RuCuBi₂O₆ (R3) / PBEsol (remark: not the ground state; doubtful: the cell's symmetry or starting geometry may have kept it from a lower structure) / magnetization M 0.12 μB/atom
HfTi₂S₆ (P-31m) / vdW-DF-cx / cell volume per atom 19.7 Å³ per atom
MgAs₂ (I4₁22), sheared by +1.8% between the [110] and [001] axes / PBEsol / lowest Γ-point phonon frequency excluding acoustic modes (imaginary reported as negative) 73.43 cm⁻¹ / orientation-averaged phonon thermal conductivity at 300 K 4.034 W m-1 K-1 / κ_L (⊥ c, 300 K) 3.372 W m-1 K-1 / κ_ph ∥ c at 300 K 5.359 W m-1 K-1 / direction-averaged lattice contribution to the thermal conductivity at 300 K with every element isotopically pure 4.057 W m-1 K-1
Mn₂CoSn (F-43m), (111) biaxial strain, ε = -1% / HSE06 / calculated bandgap energy 0.00 eV
Zn₂SnTe₃Se (Cm) / r2SCAN / density ρ 5.509 g cm⁻³ / average nearest-neighbor distance 2.578 Å / unit-cell edge length a 8.574 Å / unit-cell edge length b 8.441 Å / c-axis lattice parameter 5.926 Å / interaxial angle β in the conventional cell 91.37 degrees
WC-type MoP, sheared by +2.25% between the [11-20] and [1-100] axes / PBEsol / intrinsic resistivity at 300 K 10.3 μΩ cm
In₃AlPNSb₂ (Pm) / BEEF-vdW / cell volume per atom 26.2 Å³ per atom
YCuZn4 (R3m) / SG4 (remark: without LO-TO splitting) / maximum zone-center phonon frequency (no LO-TO splitting) 264 cm⁻¹
Co₂FeSi (Fm-3m), -3.6% [001] uniaxial strain / PBEsol / lowest Γ-point phonon frequency excluding acoustic modes (imaginary reported as negative) 196.6 cm⁻¹
PdAl2 (Fm-3m) / SCAN+rVV10 / cell volume per atom 16.7 Å³ per atom
TaNbCuAl3 (R3m), -2% uniaxial strain along [1-100] / r2SCAN / unit-cell edge length a 5.043 Å / c-axis lattice parameter 11.94 Å / density ρ 7.835 g cm⁻³ / average nearest-neighbor distance 2.612 Å / minimum first-shell coordination distance d_min of Ta 2.905 Å / longest Ta–neighbour distance in the first coordination sphere 3.140 Å
TeO₂ (Fdd2), (001) biaxial strain, ε = +3% / PBEsol / calculated E_g (direct) 3.527 eV [measured: unstrained TeO2 (alpha-TeO2 (paratellurite), P41212): smallest direct gap 3.79 eV (powder, diffuse reflectance spectroscopy)]